Simulation summary

CsAuHgTe2 in Cmme, orthorhombic | r2SCAN+rVV10 | atomic volume: 36.1 A^3/atom
WV4C5 in P-6m2, hexagonal | MACE-MPA-0 (machine-learned potential) | atomic volume: 9.6 A^3/atom
LaPdGe2Si in I4mm, tetragonal | LDA | atomic volume: 18.7 A^3/atom
NaH2N in Pmmn, orthorhombic | PET-MAD-S 1.6 (machine-learned potential) | atomic volume: 9.4 A^3/atom [expt.: NaH2N (Fddd): volume = 11.79 Å³/atom (diffraction)]
ordered Ge0.75Si0.25 in P3m1, trigonal, +2% (0001) biaxial strain | GFN1-xTB (tight binding) | atomic volume: 24.4 A^3/atom
MgInAlO4 in Imma, orthorhombic | PET-MAD-S 1.6 (machine-learned potential) | atomic volume: 11.1 A^3/atom
Zr3Ti2NbN6 in P3m1, trigonal | r²SCAN | atomic volume: 11.0 A^3/atom
In3NAs2 in Imm2, orthorhombic | optB88-vdW | atomic volume: 24.7 A^3/atom
Mn5Pt in Cmmm, orthorhombic | PET-OMat-S (machine-learned potential) | atomic volume: 12.9 A^3/atom
MgIn2Cl4 in C2/m, monoclinic | optPBE-vdW | atomic volume: 27.5 A^3/atom
NbCuZn2 in Cmmm, orthorhombic | optB88-vdW | atomic volume: 14.3 A^3/atom
TiPd7 in Fm-3m, cubic, -1.5% (001) biaxial strain | r2SCAN+SOC | atomic volume: 14.7 A^3/atom